Within PBE, xenotime YbPO₄ is found to have a volume of 12.1 Å³/atom. In the lab, YbPO4 (I41/amd) shows a volume of 11.52 Å³/atom (diffraction). Within B3LYP, K₂Ce(PO₄)₂ (I4₁/amd) is found to have a calculated band gap of 3.32 eV. When K2Ce(PO4)2 (P21/c) is measured, the band gap is 2.46 eV (optical absorption). Within HSEsol, ReB4 (P63/mmc) is found to have an energy of formation of -0.24 eV/atom. Within rev-vdW-DF2, tolbachite (CuCl₂) (C2/m) is found to have a volume of 21.8 Å³/atom. Experimentally, CuCl2 (C2/m) has a volume of 21.92 Å³/atom (diffraction). NiAs-type PtSn was studied in r2SCAN+rVV10, where its lattice constant a equals 4.119 Å and its lattice constant c equals 5.458 Å. Measurements on it find a = 4.1, c = 5.42 Å (NiAs type). Within BEEF-vdW, eta-Ti₄Ni₂O is found to have a spin moment of Ti of 0.17 μB and a spin moment of Ni of 0.09 μB. Within vdW-DF2, Tl₂Te (C2/c) (remark: it relaxed far from the starting structure) is found to have a volume of 40.8 Å³/atom. As measured, it has a volume of 32.68 Å³/atom (293 K, diffraction). Within r2SCAN, α-Sn (Fd-3m) is found to have an isotropic shear modulus of 25.5 GPa, an isotropic Young's modulus of 63.7 GPa, an isotropic Poisson's ratio of 0.251, an elastic constant C11 of 66.2 GPa, an elastic constant C12 of 30.8 GPa and an elastic constant C13 of 30.8 GPa. Measurements on it find a C11 of 69.1 GPa (α (diamond cubic)) and a C12 of 29.3 GPa (inelastic neutron scattering). Measurements on Sn (tetragonal (white tin), I41/amd) find a Young's modulus of 53 GPa. Measurements on Sn (tetragonal, I41/amd) find a Poisson's ratio of 0.33 (298 K). Measurements on Sn (β, I41/amd) find a shear modulus of 18.4 GPa (293 K). Within r2SCAN+D4, Y₅Sn₃ (P6₃/mcm) is found to have a net moment of 0.03 μB/atom. Within PBE0, brown phase BaNd₂CuO₅ (remark: 4f moments left out) is found to have a spin moment of Cu of 0.69 μB. beta-Nb₃Br₈ was studied in B3LYP (remark: it relaxed far from the starting structure), where its calculated band gap equals 1.56 eV. Measurements on it find an optical gap of 0.37 eV (layer-dimerized low-temperature phase, single crystal, FTIR transmission spectroscopy). crocoite (PbCrO₄) was studied in RPBE, Reuss's bound, as under hydrostatic pressure (remark: it relaxed far from the starting structure), where its bulk modulus equals 16 GPa. When it is measured, the bulk modulus is 57 GPa (powder, 295 K, X-ray diffraction in a diamond cell).